Formula; Symmetry; Functional; Cell volume per atom [Å^3/atom]; experiment
La2Pt4Zn3Ga; P-4m2; DFT (r2SCAN); 19.3; -
C18H22Cl4N6O4Pt; P-1; r2SCAN+rVV10; 10.3; -
La6RuSe5; C2/m; r2SCAN+rVV10; 28.3; -
Ag4RhF7; F-43m; DFT (r2SCAN); 18.4; -
Cs4Na3CeF12; Im-3m; DFT (r2SCAN); 18.7; -
MnNpSe4; P2/m; r2SCAN+rVV10; 25.3; -
CaSn5; P6/mmm; DFT (r2SCAN); 27.3; -
C15H11N3O6; P-1; r2SCAN+rVV10; 9.8; -
La2Ga2Al; P4/mbm; DFT (r2SCAN); 25.2; -
Mn2O3; R-3; r2SCAN+U; 10.0; volume 9.87 Å³/atom (diffraction)
Ni4Pd2Pt; Cmmm; DFT (r2SCAN); 12.8; -
C7H5N3OS; P21/c; r2SCAN+rVV10; 10.9; -
YInO3; R-3c; DFT (r2SCAN); 13.2; YInO3 (P63cm): volume 13.86 Å³/atom (diffraction)
VCr3Mn4; Pmmm; DFT (r2SCAN); 13.9; -
Ca2TiPt7P3; I-4m2; DFT (r2SCAN); 16.8; -
NaBaIF2; P4mm; r2SCAN+rVV10; 27.0; -
Ca2AlGeP; P21/m; DFT (r2SCAN); 23.8; -
BaNb3O7N; Cm; DFT (r2SCAN); 15.0; -
Na2Si3O7; C2/c; DFT (r2SCAN); 10.1; -
Y2ZrCo2; P4/mbm; DFT (r2SCAN); 20.6; -
In5GaBi2; Pbam; r2SCAN+rVV10; 26.6; -
NaRa2AmO6; Fm-3m; DFT (r2SCAN); 16.0; -
YNi6As4; P-6m2; DFT (r2SCAN); 13.7; -
Ti4Ta2WMo2; P-1; DFT (r2SCAN); 16.6; -